Calculated properties

| crystal | space group | system | method | remark | result | lab value |
|---|---|---|---|---|---|---|
| CdZnF4 | - | sheet, +2.4% uniaxial strain along a shortest lattice vector | PW91 | doubtful | m_h* (harmonic average over directions) 3.053 m_e | - |
| L21 Ru2MnGe | - | - | PW91 | not the ground state | net magnetization 0.76 Bohr magnetons per atom | - |
| ordered W0.5Mo0.5S2 | P-6m2 | (0001) in-plane biaxial strain of +1.5% | PBE0 | - | theoretical band gap 1.81 eV | unstrained W0.5Mo0.5S2 (alloy, P63/mmc): band gap 1.4 eV (photoluminescence at ambient conditions) |
| VTiHfN3 | I4mm | - | PET-OMat-S (machine-learned potential) | - | E_f -1.53 eV per atom | - |
| FeSr2O3F | P4/nmm | (001) in-plane biaxial strain of +1% | r2SCAN | - | largest local magnetic moment (spin contribution) 3.968 Bohr magnetons | - |
| PbTiSr2O6 | Fm-3m | - | SCAN | - | cell volume per atom 13.5 Å³/atom | - |
| NbTa2HfO8 | Imm2 | (100) in-plane biaxial strain of -0.8% | MACE-MPA-0 (machine-learned potential) | - | total energy per atom referenced to zero strain 2.482 meV/atom; mean in-plane stress (negative in compression) -4.086 GPa | - |
| PbGa2CaO6 | R-3 | under 3 GPa pressure | r2SCAN | - | CBM effective mass 0.40 m_e | - |
| thortveitite-type indium germanate | C2/m | under 15 GPa pressure | PBEsol | - | theoretical minimum direct energy gap 2.551 eV | In2Ge2O7 (C2/m) at ambient pressure: band gap 4.43 eV |
| ordered Hf0.375Zr0.625N | P-6m2 | P-6m2-type order, 12% pairs of dissimilar atoms | LDA | - | theoretical band gap 0.00 eV | - |
| Cu3K3As2 | R-3m | (0001) in-plane biaxial strain of +1.5% | r2SCAN | - | CBM effective mass 0.43 m_e | - |
| Pd2Co5 | C2/m | (100) in-plane biaxial strain of +1.5% | PBEsol | - | cell volume per atom 11.9 Å³/atom | - |
| WSSe | - | sheet | WC | doubtful | ionization energy 5.82 eV | - |
| PbCdAsCl | P3m1 | under 1.5 GPa pressure | rev-vdW-DF2 | - | electronic density of states near the Fermi level (within about 0.2 eV) 0.215 states/eV per atom | - |
| InNaO | P4/mmm | -1.2% biaxial strain in the (001) plane | PBE+rVV10L | - | cell volume per atom 16.7 Å³/atom | - |
| CrMnPGe | P3m1 | - | r2SCAN | not the ground state | theoretical band gap 0.00 eV | - |
| WMo3S5Se3 | P3m1 | (0001) in-plane biaxial strain of -1.6% | MACE-MPA-0+D3(BJ) (machine-learned potential) | - | total energy per atom referenced to zero strain 9.032 meV/atom; mean in-plane stress (negative in compression) -5.010 GPa | - |
| ZnNiMg | Imma | uniaxially strained by -0.75% along [100] | SevenNet-l3i5 (machine-learned potential) | - | cell volume per atom 14.5 Å³/atom | - |
| SnSSe | P3m1 | - | PBEsol | doubtful: it includes the strain energy of another functional's geometry | E_f -0.39 eV per atom | - |
| wurtzite Si0.5Ge0.5 | - | (11-20) in-plane biaxial strain of -2.4% | PBE0 | doubtful: the step to a band edge, which was taken from another method's bands, may not hold here | theoretical minimum direct energy gap 1.447 eV | - |
| AlGa3Zn2O8 | R-3m | (0001) in-plane biaxial strain of +0.75% | RPBE | - | theoretical band gap 2.92 eV | - |
| SnZrGeSi3N8 | R3m | uniaxially strained by +2.4% along [0001] | GLLB-SC | - | theoretical minimum direct energy gap 1.896 eV | - |
| V2Ti2Si3Ge | Pm | uniaxially strained by -2% along [010] | r2SCAN | - | cell volume per atom 14.1 Å³/atom | - |
| Ga6PAs5 | Cm | - | GW (G₀W₀@PBE) | - | theoretical minimum direct energy gap 1.119 eV | - |
| Ta2VN3 | P-6m2 | - | SevenNet-0 (machine-learned potential) | - | bulk modulus B_0 327 GPa | - |
| Cs2TlFeF6 | Fm-3m | - | LDA | - | cell volume per atom 18.0 Å³/atom | - |
| Ga2YLaO6 | P4/mmm | - | SevenNet-0 (machine-learned potential) | - | E_f -2.56 eV per atom | - |
| AgGaSeTe | Fmmm | - | MACE-MPA-0 (machine-learned potential) | - | lowest zone-center optical phonon frequency (negative if imaginary) -59.52 cm-1 | - |
| ZnZr4GeC2 | P-6m2 | - | SevenNet-0 (machine-learned potential) | - | E_f -0.71 eV per atom | - |
| body-centered cubic niobium | - | - | GFN1-xTB (tight binding) | - | VRH shear modulus G 36.04 GPa; Young's modulus (Voigt–Reuss–Hill average) 96.42 GPa; elastic stiffness constant C11 140.9 GPa; elastic stiffness constant C12 78.17 GPa; elastic stiffness constant C44 39.54 GPa; ν_H 0.338 | shear modulus 37.27 GPa (bcc), Young's modulus 103 GPa, C11 246 GPa (bcc), C12 135 GPa (single crystal, 300 K), C44 28.7 GPa (bcc, single crystal, adiabatic), Poisson's ratio 0.38 (annealed) |
| IrRu | P4/mmm | - | PW91 | - | theoretical band gap 0.00 eV | - |
| HfZr5CN5 | P3m1 | uniaxially strained by +1.5% along [1-100] | PBEsol | - | cell volume per atom 12.0 Å³/atom | - |